Q: What does TPSS give for monoclinic V₂O₄Se in #12 (6 GPa)?
A: The DOS within ~0.2 eV of EF is 0.668 states/eV per atom.

Task: estimate the DFT (PBEsol) result for monoclinic GeSi₃O₈ in #12 ((100) in-plane biaxial strain of +1%).
Answer: lattice parameter along the a axis 8.407 Å, length of lattice vector b 5.529 Å, lattice parameter c 4.298 Å, mass density 4.736 g/cm^3, average nearest-neighbor distance ⟨dNN⟩ 1.790 Å and shortest center-to-vertex distance in the O coordination polyhedron 1.773 Å

Task: estimate the r2SCAN meta-GGA result for tetragonal La₂Co₂O₃Se₂ in #139 (spin-unpolarized).
Answer: calculated bandgap energy 0.00 eV
When La2Co2O3Se2 (I4/mmm) is measured, the optical gap is 1.4 eV (powder, absorption onset).

Q: What does DFT (PBEsol) give for SnMgSeTe in R3m (remark: doubtful: the gap is so narrow that the bands may be crossed or inverted)?
A: The calculated minimum direct band gap is 0.630 eV.

Q: What does PET-OMat-S (machine-learned potential) give for trigonal intermetallic Au₅Ni₃Sn₈ in #164?
A: The C44 is 35.20 GPa, the Voigt-Reuss-Hill Poisson ratio ν_VRH is 0.351, the vL (polycrystal) is 3.389 km s⁻¹, the aggregate shear-wave velocity VS is 1.622 km s⁻¹ and the Debye temperature from elastic wave velocities is 196.8 K.

Q: What does DFT (PBE) give for Ru3AuAlB7 in Pm (+2% biaxial strain in the (001) plane, other dimensions held)?
A: The DOS within ~0.4 eV of EF is 0.299 states/eV per atom.

Q: What does DFT (PBEsol) give for Cr2SeTe in Pmn21 (+0.8% uniaxial strain along [100])?
A: The lattice parameter along the a axis is 3.874 Å, the length of lattice vector b is 6.097 Å, the lattice parameter c is 6.548 Å, the mass density is 6.670 g/cm^3, the average nearest-neighbor distance ⟨dNN⟩ is 2.630 Å and the shortest center-to-vertex distance in the Se coordination polyhedron is 2.589 Å.

Task: estimate the r2SCAN meta-GGA result for tetragonal Lu₂AsN₂ in #139 (2 GPa).
Answer: mean atomic volume 16.3 A^3/atom

Task: estimate the PBE+U result for cubic copper oxide CuO₂ in #227 (remark: doubtful: the average over energy may be far from the value at the Fermi level itself, and can even change the other way).
Answer: spin polarization near EF 72.19 %

Q: What does DFT (PBEsol) give for rhombohedral manganese cobalt sulfide MnCoS₂ in #166 (+2% [0001] uniaxial strain, lateral dimensions fixed)?
A: The DOS within ~0.2 eV of EF is 0.725 states/eV per atom, the average Fermi velocity is 3.068 10⁵ m/s, the spin polarization near EF is -49.47 %, the highest spin magnetic moment among all atomic sites is 3.818 Bohr magnetons, the strain energy Es is 2.413 meV per atom and the axial stress under uniaxial loading (tensile positive) is 3.036 GPa.

Task: estimate the PBE+D3(BJ) result for orthorhombic AlB₅N₄P₂ in #38 (4.5 GPa).
Answer: electron effective mass m* 0.21 m0

Task: estimate the PBE+D3(BJ) result for hexagonal SbVS₄ in #187.
Answer: net magnetic moment μ 0.14 μ_B/atom

Task: estimate the WC result for alpha-Fe.
Answer: DOS within ~0.2 eV of EF 0.947 states/eV per atom, average Fermi velocity 4.221 10⁵ m/s, spin polarization near EF 43.33 % and highest spin magnetic moment among all atomic sites 2.115 Bohr magnetons
In the lab, it shows an ordered moment of 2.22 μB (bcc, for Fe, polarised neutron diffraction).

Task: estimate the rSCAN result for tetragonal Si₂Sb₂O in #139.
Answer: calculated bandgap energy 0.00 eV

Task: estimate the r2SCAN+rVV10 result for hexagonal Ga₂SeS in #187 ((0001) in-plane biaxial strain of -3.6%).
Answer: hole conductivity effective mass (directional harmonic mean) 0.386 m0, strain energy Es 28.92 meV per atom and mean in-plane stress (negative in compression) -5.796 GPa

Task: estimate the DFT (PBE) result for trigonal yttrium scandium aluminum oxide YScAl₂O₆ in #164 ((10-10) in-plane biaxial strain of -0.5%).
Answer: electron effective mass m* 0.42 m0